Within r²SCAN, V6MnFe (space group Pm-3) is found to have a V 3d contribution to N(EF) in states per eV per V atom of 0.69, a Mn 3d contribution to N(EF) in states per eV per Mn atom of 0.85 and a Fe 3d contribution to N(EF) in states per eV per Fe atom of 0.68. Within r²SCAN, Ru5PtGa6 (space group #71) is found to have a volume per atom of 13.6 A^3/atom. Within r²SCAN, YPdAu2 (space group #69) is found to have a Re εr at 633 nm wavelength of -3.9 and an ε″(633 nm) of 15. KBiPo2 (space group R-3m) was studied in r2SCAN+rVV10 shifted to the HSE06 gap, where its real part of the refractive index at 589 nm with the electric field perpendicular to c equals 4.85 and its real part of the refractive index for E ∥ c at 589 nm equals 4.53. CrVO4 (space group #74) was studied in r2SCAN+U, where its largest on-site spin moment (sphere-integrated) equals 2.37 μB and its min E(other magnetic orders) − min E(altermagnetic orders) equals -7.3 meV per magnetic atom. Experimentally, CrVO4 (Cmcm) has an ordered moment of 2.1 μB (powder, for Cr, 4.2 K, low-resolution neutron diffraction). Within r2SCAN shifted to the HSE06 gap, CsVN2 (space group Fd-3m) is found to have a 589 nm absorption coefficient due to k-conserving transitions of 44 per μm and a limiting efficiency of a 0.5-micrometre-thick solar cell based on the direct absorption spectrum of 32.0 %. Within r²SCAN, BaGaSn (space group #156) is found to have an ε2 at 3 eV excluding the intraband (Drude) term of 14 and an ε2 at 5 eV excluding the intraband (Drude) term of 7.8. Y2Al3Si4 (space group #64) was studied in r²SCAN, where its ε2 at 0.5 eV excluding the intraband (Drude) term equals 61, its ε2 at 0.75 eV excluding the intraband (Drude) term equals 54, its ε2 at 1 eV excluding the intraband (Drude) term equals 48, its ε2 at 1.25 eV excluding the intraband (Drude) term equals 42, its ε2 at 1.5 eV excluding the intraband (Drude) term equals 40 and its ε2 at 2 eV excluding the intraband (Drude) term equals 38. Within r²SCAN, MnNiZn2 (space group #139) is found to have a hyperbolic bandwidth of 0.00 eV and an absorptive part ε2 of the interband dielectric function averaged from 800 to 2500 nm of 17. Y2GaAs (space group Cmcm) was studied in r²SCAN, where its average partial charge on yttrium by Bader partitioning equals 1.71 e, its average partial charge on gallium by Bader partitioning equals -1.48 e and its average partial charge on arsenic by Bader partitioning equals -1.94 e. Within r²SCAN, Ti5WZn4 (space group #123) is found to have a Ti 3d electron count per atom (filled states) of 3.1, an occupied Ti 3d band center relative to the Fermi level of -1.52 eV, a W 5d electron count per atom (filled states) of 5.2, an occupied W 5d band center relative to the Fermi level of -1.83 eV, a Zn 3d electron count per atom (filled states) of 9.9 and an occupied Zn 3d band center relative to the Fermi level of -7.30 eV. Within r2SCAN+rVV10, (C6H10N2)Cl2 (space group #2) is found to have an elastic stiffness constant C24 of -4.0 GPa, an elastic stiffness constant C25 of 1.9 GPa, an elastic stiffness constant C26 of 6.4 GPa, an elastic stiffness constant C34 of -1.5 GPa, an elastic stiffness constant C35 of 11.5 GPa and an elastic stiffness constant C36 of 3.6 GPa.